DFT results

Within MS2, tetragonal divanadium pentoxide [I4/mmm] (at 5 GPa) is found to have a calculated VBM–CBM gap of 0.00 eV. In the lab, V2O5 (orthorhombic layered (Pmmn)) at ambient pressure shows an optical gap of 2.38 eV (optical reflectance).
Within r2SCAN, monoclinic InAlNSb [Cm] is found to have a near-Fermi-level density of states (DOS, window half-width ≈ 0.2 eV) of 0.269 states/eV per atom and an average v_F of 5.299 10⁵ m/s.
orthorhombic Hf₃ZrC₄ [Cmmm] (+3% uniaxial strain along [100], other dimensions held) was studied in PBEsol, where its calculated VBM–CBM gap equals 0.00 eV.
tetragonal SrTi₂HfO₆ [P4/mmm] was studied in PBEsol, where its near-Fermi-level density of states (DOS, window half-width ≈ 0.2 eV) equals 0.450 states/eV per atom, its polycrystalline shear modulus in the Voigt-Reuss-Hill approximation equals 65.93 GPa, its VRH-averaged elastic modulus E equals 177.8 GPa, its single-crystal elastic constant C11 equals 346.9 GPa, its single-crystal elastic constant C12 equals 115.7 GPa and its single-crystal elastic constant C13 equals 113.3 GPa.
Within PBEsol, monoclinic YSc₄N₅ [C2/m] is found to have a bulk modulus K of 200 GPa.
Within mBJ, tetragonal SrAl₂ZrO₆ [I4̄2m] (at 5 GPa) is found to have a reciprocal of the direction-averaged inverse hole effective mass of 1.143 m0.
monoclinic Sn₃GeSi₂N₈ [Pm] (+1% uniaxial strain along [001]) was studied in HSE06@PBE, where its calculated direct gap E_g,dir equals 2.242 eV.
Within PBE0, trigonal cobaltic chloride [P3₂12] is found to have a calculated direct gap E_g,dir of 3.955 eV.